When a monoclinic CaAs2(010) slab (No. 11) (5.7-Å-thick slab) is calculated with HLE17 (remark: doubtful: the gap is so narrow that the bands may be crossed or inverted), the calculated Eg^dir is 0.319 eV. When cubic TaRhCu4 (No. 216) is calculated with DFT (PBEsol), the incompressibility is 221 GPa. We ran DD-r2SCANH on Al substituting for Nb in LaNbO4 (I41/a) (1 in 8) (remark: doubtful: the run may have ended in a false, metastable or unconverged electronic or spin state) and found that its calculated largest energy gap near the Fermi level is 4.086 eV and its calculated HOMO-LUMO gap is 0.000 eV. In the lab, LaNbO4 (C2/c) shows an optical gap of 4.35 eV (from a fit that allows for excitons, at an unstated temperature, by diffuse reflectance, on a powder). We ran SOGGA on a tetragonal CoPtNi2Al2(110) slab (No. 99) (6.0-Å-thick slab) and found that its vacuum work function is 4.9 eV. When the (0001) surface of hexagonal HfGe2 (hafnium digermanide) (No. 180) (11.6-Å-thick slab) is calculated with HSEsol, the vacuum work function is 3.9 eV. When the neutral Cl self-interstitial in rhombohedral RbScIn2Cl6 (No. 146) (30 atoms per supercell) is calculated with DFT (PBEsol) (remark: doubtful), the net μ_spin per cell is 0.109 μB and the maximum spin magnetic moment on a single atom is 0.036 μB. We ran MACE-MPA-0 (machine-learned potential) on tetragonal Zr8Si (No. 139) (remark: doubtful: it relaxed to a cell whose proportions differ from the given one's by over 8%) and found that its formation energy per atom is -0.1 eV per atom. We ran hybrid DFT (HSE06) on a substitutional Pb impurity at the In site (next to 1 In and 3 S) in monoclinic In3GaSeS3 (No. 6) (1 out of 12) (remark: doubtful: it includes the strain energy of another functional's geometry) and found that its substitution energy E_sub is 1.5 eV. We ran DFT (PBEsol) on the (11-20) surface of trigonal AgAlSe2 (silver aluminium diselenide) (No. 156) (7.4-Å-thick slab) (remark: doubtful: the cells may differ in a second way, such as a distortion that only some of them made, so their differences needn't come from the stated change) and found that its calculated energy gap is 2.0 eV. In experiments on bulk AgAlSe2 (chalcopyrite, I-42d), the band gap is 2.55 eV. We ran r2SCAN-L on orthorhombic Li2SO4 (dilithium sulfate) (No. 63) and found that its calculated largest energy gap near the Fermi level is 6.631 eV and its calculated HOMO-LUMO gap is 6.631 eV. When monoclinic ordered Zn0.375Cd0.625S (No. 8) is calculated with BLYP (remark: doubtful: it includes the strain energy of another functional's geometry), the formation energy referenced to the P63mc phases of ZnS and CdS is 17.06 meV atom⁻¹. We ran DFT (r2SCAN) on a substitutional As impurity at the Si site (5-fold site) in tetragonal CaZn4Si3 (No. 123) (8.33% As substitution) and found that its DOS near EF (about ±0.4 eV) is 0.168 states/eV per atom. We ran hybrid DFT (HSE06) on a tetragonal CaMg4Pd2(001) slab (No. 136) (6.6-Å-thick slab) (remark: doubtful) and found that its DOS near EF (about ±0.2 eV) is 0.459 states/eV per atom. When monoclinic K2CdSnS4 (No. 5) is calculated with hybrid DFT (HSE06), the unit-cell edge length a is 9.595 angstrom, the b-axis lattice constant is 9.203 angstrom, the lattice parameter c is 7.147 angstrom, the mass density is 3.096 g/cm3, the average distance from each atom to its closest neighbor is 2.607 angstrom and the β (conventional cell) is 131.9 degrees. In the lab, K2CdSnS4 (monoclinic) shows a density of 3.209 g/cm³ (X-ray density). When monoclinic Na2Sb2Se3S (No. 6) is calculated with DFT (PBEsol), the median optical transition energy is 3.156 eV and the formation energy referenced to the R-3m phases of NaSbSe2 and NaSbS2 is 4.094 meV atom⁻¹. We ran hybrid DFT (HSE06) on monoclinic BaSF (No. 12) and found that its shortest interatomic distance is 2.095 angstrom. When a substitutional Ga impurity at the Al site in hexagonal In2AlN3 (No. 186) (1 out of 8) is calculated with DFT (PBEsol), the substitution energy E_sub is 1.6 eV. We ran hybrid DFT (HSE06) on an orthorhombic V3WRu2(010) slab (No. 65) (12.7-Å-thick slab) and found that its calculated energy gap is 0.0 eV. When a rhombohedral Ta7Cr6(10-11) slab (No. 166) (12.6-Å-thick slab) is calculated with r2SCAN+rVV10, the vacuum work function is 4.2 eV. We ran DFT (r2SCAN) on a tetragonal BaYAg2(110) slab (No. 123) (10.6-Å-thick slab) and found that its average distance from each atom to its closest neighbor is 3.096 angstrom, its slab thickness d between the centres of the outermost atoms is 9.023 angstrom and its shortest interatomic distance is 2.916 angstrom. When a monoclinic K2CdSbH(100) slab (No. 11) (14.1-Å-thick slab) is calculated with DFT (r2SCAN), the electron affinity χ is 0.9 eV. When a neutral Sr-on-Mg antisite in tetragonal ordered Sr0.25Ca0.75Mg (No. 123) (32-atom cell, chemical potentials of the pure elements) is calculated with DFT (PBEsol), the formation energy is 0.6 eV. When a rhombohedral Fe2CoNi(11-20) slab (No. 160) (7.4-Å-thick slab) is calculated with DFT (r2SCAN), the maximum spin magnetic moment on a single atom is 3.202 μB. When a triclinic Au3Ge2(010) slab (No. 2) (5.3-Å-thick slab) is calculated with DFT (r2SCAN), the DOS near EF (about ±0.2 eV) is 0.355 states/eV per atom.